Computed values

band alignment (HSE06, as a correction to r2SCAN) predicts that the Ba2ZnTeO6(111) surface (Fm-3m) has a barrier for electrons from cubic SiC by HSE06 of 1.35 eV, a barrier for holes from cubic SiC by HSE06 of -0.82 eV and a limiting barrier from cubic SiC by HSE06 at the most stable face of -0.82 eV.
B3LYP predicts that lead palladium zirconium oxide (Pb7PdZr8O24) (Cm) has a calculated band gap of 2.77 eV.
r²SCAN predicts that Pt2InSn2 (P63/mmc) has a bulk modulus of 118 GPa.
Experiment gives La2Mo3O12 (C2/c) a band gap of 3.6 eV (crystalline La2Mo3O12 with isolated MoO4 tetrahedra, powder, diffuse reflectance). r2SCAN+U predicts that lanthanum(III) molybdate (C2/c) has a calculated least direct gap of 4.07 eV.
r²SCAN predicts that the (010) surface plane of zirconium iridium silicide (ZrIrSi) (Pnma) (slab: large) has an adsorption energy of H by r2SCAN of -1.022 eV.
an optimally tuned hybrid predicts that K2NaBP2 (C2/m) has a calculated band gap of 3.21 eV.
r²SCAN predicts that SrAs2O6 (P63/mcm) has a net moment of 0.00 μB/atom.
r²SCAN gives the (111) surface of Sr8BiAl11O24Se2 (P-4) (remark: may be polar) a surface energy of 1.12 J/m2.
HSE gives bismuth magnesium oxide (Bi2Mg4O9) (P-3c1) a complexity factor of the electrons in HSE06 of 1, an electron mass in HSE06, in the lightest direction of 0.36 mₑ, an electron mass in HSE06, in the heaviest direction of 0.37 mₑ, a least vertical distance from the electrons' band to the next, near its edge, in HSE06 of 0.72 eV, an assured complexity factor of the electrons in HSE06 of 1 and an assured density-of-states mass of the electrons in HSE06 of 0.35 mₑ.
As measured, ZnO (P63mc) has a formation enthalpy of -348.3 kJ/mol (zincite, 298 K). r²SCAN gives wurtzite ZnO (P63mc) an energy of formation of -1.63 eV/atom.
Boltzmann equation in r2SCAN+rVV10, with Sn's mass set to 72.6 predicts that SnGe2As3 (C2/m) (temperature: 300, mass of: Sn, mass: 72.6) has a mean lattice thermal conductivity at 300 K by the Boltzmann equation in r2SCAN, with one element's mass changed of 11.61 W/(m K), a lattice thermal conductivity in its best direction at 300 K by the Boltzmann equation in r2SCAN, with one element's mass changed of 22.51 W/(m K), a lattice thermal conductivity in its worst direction at 300 K by the Boltzmann equation in r2SCAN, with one element's mass changed of 2.30 W/(m K), a ratio of the best direction's lattice thermal conductivity to the worst's at 300 K by the Boltzmann equation in r2SCAN, with one element's mass changed of 9.80, a mean lattice thermal conductivity with one isotope of each element at 300 K by the Boltzmann equation in r2SCAN, with one element's mass changed of 12.06 W/(m K) and a mean width of the phonons, as a share of their frequency, at 300 K by the Boltzmann equation in r2SCAN, with one element's mass changed of 0.52 %.
r²SCAN gives Nb5Mo (C2/m) a shear modulus of 27 GPa and a Young's modulus of 78 GPa.
r²SCAN gives Ti24Al8C32O (Cm) (spin polarisation off) a volume of 10.0 Å³/atom.
r²SCAN gives the Y-Ir compound Y5Ir3 (P63/mcm) a net moment of 0.00 μB/atom.
r2SCAN+rVV10 gives cesium dysprosium tungsten oxide (CsDyW2O8) (Pccm) (remark: 4f moments left out) a net moment of 0.00 μB/atom.
HSE predicts that barium samarium tungsten oxide (BaSm2W4O16) (C2/c) (remark: 4f levels left out) has a calculated least direct gap of 5.51 eV and a calculated band gap with spin-orbit coupling of 5.44 eV.
HSE predicts that CuAl3P2Se2 (P-4m2) has an energy of formation of -0.77 eV/atom.
r2SCAN+rVV10 gives lead silicide (PbSi7) (P-43m) an energy of formation of 0.17 eV/atom.
r2SCAN+rVV10 predicts that bismuth gold tungsten oxide (BiAuW2O8) (C2/m) has an energy of formation of -1.82 eV/atom.
RPBE gives the (100) surface plane of Ba-Bi compound Ba4Bi3 (I-43d) (remark: on (100), O next to Ba, H to Ba and Bi) a barrier to splitting adsorbed H2O in RPBE of 0.34 eV, a transition-state energy for splitting H2O in RPBE of -0.26 eV and an energy of H2O's fragments side by side in RPBE of -0.94 eV.
r²SCAN gives lithium uranium oxide (Li3UO4) (I4/mmm) an elongation of the equilibrium shape of 1, a flatness of the equilibrium shape of 1.05, a mean surface energy of the equilibrium shape of 0.76 J/m² and a formation energy of a 5 nm particle of -2.742 eV per atom.
DD-r2SCANH with spin-orbit coupling predicts that lithium metaarsenate (R3c) has an excess of the least direct gap over the band gap by DD-r2SCANH of 0.10 eV.
HSE predicts that calcium borophosphate (P3121) has a calculated band gap of 7.38 eV.
r²SCAN predicts that CuCd2InS4 (I-42m) has a volume of 23.2 Å³/atom.
r²SCAN gives the (010) surface plane of Sc-Mg compound ScMg5 (Cmmm) a work function of 3.47 eV.
r²SCAN gives the Ta-Cr-Ru compound Ta2CrRu (Fm-3m) a volume of 15.1 Å³/atom.
r2SCAN+rVV10 gives ZnHf(BO3)2 (R-3) a hole self-trapping energy of 0.431 eV and a depth of the self-trapped hole's level of 1.59 eV.
r2SCAN+U gives PbMg24Zn4Ni3O32 (I4/mmm) (remark: the magnetic order is undecided) a net moment of 0.03 μB/atom.
r²SCAN gives the point defect Be_i in Y-Zn-Ga compound Y3Zn7Ga4 (C2/m) (remark: with the framework broken) a binding energy of one added Be atom of -1.01 eV.
r²SCAN gives the Y-Rh-Zn compound Y2Rh2Zn (Immm) an energy of formation of -0.82 eV/atom.
HSE predicts that LiSbSe2 (Pnma) has a calculated least direct gap of 2.00 eV and a calculated band gap with spin-orbit coupling of 1.79 eV.
r²SCAN gives zinc gallium nitride (ZnGa36N36) (P3m1) (spin polarisation off) a volume of 11.5 Å³/atom.